Computed values

With PBE, we obtain for ScMg2NiAl2 (space group Cmcm) a formation enthalpy of -0.4 eV/atom. Calculations on LaIrSi (space group I4_1md) with r²SCAN yield a magnetic moment per atom of 0.0 μB/atom. With r2SCAN+U, we obtain for FeHPO3 (space group P21) a maximum local magnetic moment of 3.32 μB, a magnetisation μ0M of 0.00 T and an energy change from FM to the most stable non-FM ordering of -6 meV per magnetic atom. Calculations on copper aluminum disulfide (space group P6_3mc) with r²SCAN yield a formation enthalpy of -0.8 eV/atom. With r2SCAN+rVV10, we obtain for ordered AuI0.5Br0.5 (space group Cmme) (gap: HSE06, wavelength: 589, thickness: 500) a computed Kane energy EP of the lowest direct interband transition of 0.00 eV. With r²SCAN, we obtain for HgIn(CO3)2 (space group R-3) a magnetic moment per atom of 0.0 μB/atom. Calculations on NiMn2VO6 (space group P1) with r2SCAN+U+rVV10 (remark: the magnetic order is undecided) yield a magnetic moment per atom of 0.5 μB/atom. Calculations on LuFe2O4 (space group Pm) with r2SCAN+U+V (U and V by linear response) yield a r2SCAN+U+V max. site moment of 3.94 μB. With r²SCAN, we obtain for half-Heusler NbRuSb (space group F-43m) a magnetic moment per atom of 0.0 μB/atom. Calculations on sulfur trioxide (space group Ama2) with r2SCAN+rVV10 yield a formation enthalpy of -1.1 eV/atom. Experimentally, SO3 (I, β) has a formation enthalpy of -108.63 kcal/mol (298 K). With r2SCAN+rVV10, we obtain for PbZnTeO6 (space group P4_2nm) a magnetic moment per atom of 0.0 μB/atom. With r²SCAN, we obtain for Lu2S3 (space group R-3c) a magnetic moment per atom of 0.0 μB/atom. Calculations on RbPd3Tl (space group R-3m) with r²SCAN yield a formation enthalpy of 0.0 eV/atom. Calculations on θ-tantalum nitride (space group P-6m2) with PBE yield a magnetic moment per atom of 0.0 μB/atom. Calculations on ferroelectric potassium dihydrogen phosphate with HSE06 yield a computed VBM–CBM gap of 7.4 eV. In experiments on KH2PO4 (I-42d), the optical gap is 7.0 eV (approximate one-photon absorption edge). With r²SCAN, we obtain for Cu4Re3O13 (space group P-42m) a maximum local magnetic moment of 0.21 μB, a magnetisation μ0M of 0.02 T, a Fermi-level spin polarization magnitude of 100 % and an energy change from FM to the most stable non-FM ordering of 5 meV per magnetic atom. Calculations on RbSbS2 (space group R-3m) with r²SCAN yield a cell volume per atom of 28 Å^3/atom. As measured, RbSbS2 (P1) has a volume of 29.52 Å³/atom (diffraction). With r²SCAN, we obtain for HfPdSb (space group Pnma) a calculated density of 11.64 g/cm³, a cohesive energy of the solid of 4.96 eV/atom and a total DOS at the Fermi energy of 0.33 per eV per atom. Calculations on LiCu2Si (space group Fm-3m) (compare: elements) with RPBE yield a GGA-RPBE atomic volume of 12.35 Å^3/atom and a RPBE formation energy of -0.205 eV/atom. Experimentally, LiCu2Si (Fm-3m) has a volume of 12.04 Å³/atom (diffraction). With r2SCAN+rVV10, we obtain for Mg2BeSe3 (space group Cmc21) a calculated density of 3.59 g/cm³, an energy relative to competing phases of 43 meV per atom and a cohesive energy of the solid of 3.86 eV/atom. With r2SCAN linear response, we obtain for MgVBrCl3 (space group P2/m) a spin-wave bandwidth (linear response) of 103 meV, a θCW (linear response) of -395 K and a spin-wave velocity vsw from linear-response theory of 38.8 km/s. With r²SCAN, we obtain for Sr8YNi (space group R-3m) a calculated density of 2.89 g/cm³, a cohesive energy of the solid of 2.37 eV/atom and a total DOS at the Fermi energy of 0.56 per eV per atom. Calculations on cesium zirconium chloride (space group Fm-3m) with HSE06 yield a computed VBM–CBM gap of 5.0 eV. As measured, Cs2ZrCl6 (Fm-3m) has an optical gap of 4.77 eV (nanostructure, UV-visible absorption onset). With PBE0, we obtain for RbK3Cl4 (space group Im-3m) a formation enthalpy of -2.0 eV/atom. With r²SCAN, we obtain for iodide of Millon's base (Hg2NI) a formation enthalpy of 0.2 eV/atom. With r²SCAN, we obtain for LaAu2GeSi (space group I4mm) a shear modulus of 46.2 GPa and an elastic modulus of 121 GPa. With r2SCAN+rVV10, we obtain for CrO2Cl2 (space group P2_1) a cell volume per atom of 20 Å^3/atom. Calculations on NbCoB2 (space group Pnma) with PBE yield a magnetic moment per atom of 0.0 μB/atom. Calculations on beta-indium monoselenide with rev-vdW-DF2 yield a calculated density of 5.36 g/cm³ and an energy relative to competing phases of -20 meV per atom. In the lab, InSe (P63/mmc) shows a density of 5.55 g/cm³ (hexagonal). Calculations on NaFeAs (space group P4/nmm) with r2SCAN+rVV10 yield a magnetic moment per atom of 0.0 μB/atom. With r²SCAN, we obtain for Li2Ni3CuB3 (space group C222) a cell volume per atom of 10 Å^3/atom. Calculations on Co3Fe8O16 (space group P2) with r2SCAN+U yield a maximum local magnetic moment of 3.95 μB, a magnetisation μ0M of 0.20 T and an energy change from FM to the most stable non-FM ordering of -233 meV per magnetic atom.